Within DFT (LDA), a 2D sheet of orthorhombic AuHO₂ [#31] (2 ML) is found to have an ionization energy of 6.9 eV. Within PET-OMat-S (machine-learned potential), a neutral Cd vacancy in Mg2Cd4ZnHgTe8 [Imm2] (32-atom cell, from the pure elements) is found to have a defect formation energy of 2.3 eV. GeSiP2 [Cm] was studied in PET-MAD-S 1.6 (machine-learned potential), where its bulk modulus equals 89 GPa. Within DFT-r2SCAN, substitutional Sb on the Ge site (site 2 of 5) in monoclinic ordered Si₀.₅Ge₂.₅N₄ [#6] (dopant: Sb, 10%) (remark: doubtful: the cells may be in different spin or electronic states, so their differences needn't come from the stated change) is found to have a calculated widest gap near the Fermi level of 1.918 eV and a calculated gap between filled and empty levels of 0.000 eV. the (112̄0) hexagonal WSiC₂ surface [#186] (6.2 Å thick layer) was studied in DFT-PBE (remark: doubtful: it includes the strain energy of another functional's geometry), where its surface energy equals 2.0 J/m2. Within SevenNet-l3i5+D3(BJ) (machine-learned potential), neutral antisite Lu on the La sublattice (site 1 of 2) in trigonal LuYLa₂O₆ [#156] (30-atom supercell, elemental reference states) is found to have a defect formation energy of -0.6 eV. Ge2SnSiO8 [P1] was studied in HSE06@PBE, where its calculated band gap equals 5.2 eV. Within DFT (LDA), the (010) monoclinic B₄N₃P surface [#8] (4.1 Å thick layer) is found to have an ionization energy of 6.4 eV. chalcopyrite SnMgAs₂ was studied in DFT-r2SCAN, where its energy of formation equals -0.4 eV/atom. simple cubic Ge [Pm-3m] was studied in DFT-PBE, where its volume equals 21 Å³/atom. Experimentally, Ge (Fd-3m) has a volume of 22.63 Å³/atom (298 K, diffraction). Within DFT (LDA), NiSb2 [Pnnm] is found to have an energy of formation of -0.1 eV/atom. As measured, it has a formation enthalpy of -74.1 kJ/mol, or -0.256 eV/atom (ε). Within SCAN, a (100) slab of In₃PAsSb (t_film ≈ 9 Å, surface ∥ parent {100}_tet) is found to have an ionization energy of 4.8 eV.